Task: estimate the PBEsol result for Hg3Pt3La2 (#38).
Answer: volume per atom 22.2 Å³ per atom

Q: What does LDA give for V2ZrC (#63)?
A: The density of states within about 0.2 eV of the Fermi energy is 0.775 states/eV per atom.

Q: What does HISS give for N-niobia (#12) (-1% biaxial strain parallel to (001))?
A: The electron effective mass is 0.69 m₀.
Measurements on Nb2O5 (α) find an electron mass of 4 m_e (oxygen-deficient, n-type, Seebeck effect).

Q: What does PBEsol+DMFT give for Pt4MnY2As3 (#115)?
A: The largest persistent d-electron local moment in the paramagnet is 3.802 Bohr magnetons and the maximum instantaneous local moment of a d shell is 3.913 Bohr magnetons.

Task: estimate the LDA result for Ga2AuAgS4 (#17).
Answer: direction-averaged hole mass mh (harmonic mean) 0.245 m₀

Q: What does PET-OMat-S (machine-learned potential) give for InB6N4P3 (Imm2)?
A: The Debye temperature (elastic) is 919.8 K.

Task: estimate the r2SCAN+D3(BJ) result for Zr4S2Se5Te (#156) (+1.5% biaxial strain in (0001), no Poisson relaxation) (remark: doubtful).
Answer: density of states within about 0.4 eV of the Fermi energy 0.213 states/eV per atom

Task: estimate the r2SCAN result for V6C3B (#146) (cell parameters taken from V6C3N).
Answer: density of states within about 0.2 eV of the Fermi energy 0.504 states/eV per atom

Task: estimate the PBEsol result for OsRbCsCl4Br2 (#119).
Answer: crystal density 4.484 g/cm3, ⟨dNN⟩ 2.641 Å, unit cell dimension a 7.259 Å, lattice parameter c 9.982 Å and average nearest-neighbor distance at the 6-coordinate Os site 2.378 Å

Task: estimate the r2SCAN result for KIBr (#8) (remark: without LO-TO splitting).
Answer: highest phonon wavenumber at q = 0 (without LO–TO splitting) 192 cm⁻¹

Q: What does CHGNet 0.3.0 (machine-learned potential) give for Cu8Co4Fe (#12) (8 GPa)?
A: The volume per atom is 11.1 Å³ per atom.

Q: What does PBEsol give for SnInCu2 (#38)?
A: The formation enthalpy is 0.00 eV/atom.

Q: What does HSE06 give for rutile titania?
A: The computed electronic band gap is 3.38 eV.
Experimentally, it has a band gap of 3.02 eV (rutile, direct).

Task: estimate the SevenNet-0 (machine-learned potential) result for TaAg2LiSe4 (#16).
Answer: volume per atom 27.5 Å³ per atom

Task: estimate the PET-OMat-S (machine-learned potential) result for Ru2Fe (#139).
Answer: formation enthalpy 0.16 eV/atom

Q: What does HSE06+BSE give for K5HF4 (#166)?
A: The electron–hole binding energy of the lowest direct excitonic state is 1.851 eV, the excitation energy of the lowest-lying bright excitonic state is 3.906 eV and the BSE refractive index at 589 nm is 1.561.

Task: estimate the r2SCAN result for Al2Sr4Ge2AsP (#6).
Answer: median of the optical transition energies 2.635 eV

Task: estimate the PBEsol result for HgMg2Se2Te (#36).
Answer: direction-averaged hole mass mh (harmonic mean) 0.334 m₀

Task: estimate the MACE-MPA-0 (machine-learned potential) result for Ca2SiTe4 (#74) (Imma-type order, 62% pairs of dissimilar atoms).
Answer: shear modulus (VRH average) 14.79 GPa, Hill-averaged Young's modulus 38.67 GPa, largest normal-mode wavenumber at the simulation cell's Brillouin-zone center 218.3 cm⁻¹, energy relative to the Cmmm ordering 155.7 meV atom⁻¹, Poisson's ratio (Voigt–Reuss–Hill average) 0.307 and vL (polycrystal) 3.353 km/s

Task: estimate the HSE06 result for Rh3Li2NaS6 (#148) (uniaxial [0001] strain of +1.6%, laterally clamped).
Answer: electron effective mass 0.56 m₀

Task: estimate the HSE06 result for ScPd6Sn2 (P-62m).
Answer: computed electronic band gap 0.00 eV

Task: estimate the r2SCAN result for Ti6C5S (#12).
Answer: crystal density 4.782 g/cm3, ⟨dNN⟩ 2.127 Å, unit cell dimension a 5.457 Å, b 9.435 Å, lattice parameter c 5.436 Å and lattice angle β of the conventional cell 109.7 °

Task: estimate the r2SCAN+D3(BJ) result for TiHfSSe3 (#6) (strained +4.5% in shear between [010] and [100]).
Answer: ⟨dNN⟩ 2.518 Å, shortest bond length from Se to its first coordination sphere 2.561 Å and longest Se–neighbour distance in the first coordination sphere 2.651 Å

Q: What does r2SCAN0 give for GeSi2 (#164)?
A: The computed electronic band gap is 1.53 eV.

Q: What does HSE06 give for AgTi (#123)?
A: The volume per atom is 17.0 Å³ per atom.
Measurements on it find a volume of 17.17 Å³/atom (diffraction).

Q: What does HSE06 give for W2Ba3O9 (#166)?
A: The bulk modulus is 105 GPa.

Task: estimate the HSE06+BSE result for SiGeS4 (#82) (-3% biaxial strain in (100), no Poisson relaxation).
Answer: electron–hole binding energy of the lowest direct excitonic state 0.458 eV, excitation energy of the lowest-lying bright excitonic state 3.428 eV and BSE refractive index at 589 nm 2.545

Task: estimate the r2SCAN result for ZnCdHg4S2Se4 (Cm) (+4.5% biaxial strain in the (100) plane).
Answer: longest S–neighbour distance in the first coordination sphere 2.638 Å and strain along the (100) plane normal -4.722 %

Task: estimate the r2SCAN result for MnGeO3 (C2/c) (no spin).
Answer: volume per atom 11.8 Å³ per atom
Experimentally, MnGeO3 (Pbca) has a volume of 12.07 Å³/atom (diffraction).

Q: What does PBEsol give for HgCd3Te4 (#42) (remark: doubtful: it relaxed to a cell whose proportions differ from the given one's by over 8%)?
A: The volume per atom is 34.3 Å³ per atom.

Q: What does PBEsol give for AgCuMgI4 (#40)?
A: The volume per atom is 33.7 Å³ per atom.

Task: estimate the r2SCAN result for Zr6Y2SO (#225).
Answer: formation enthalpy -0.94 eV/atom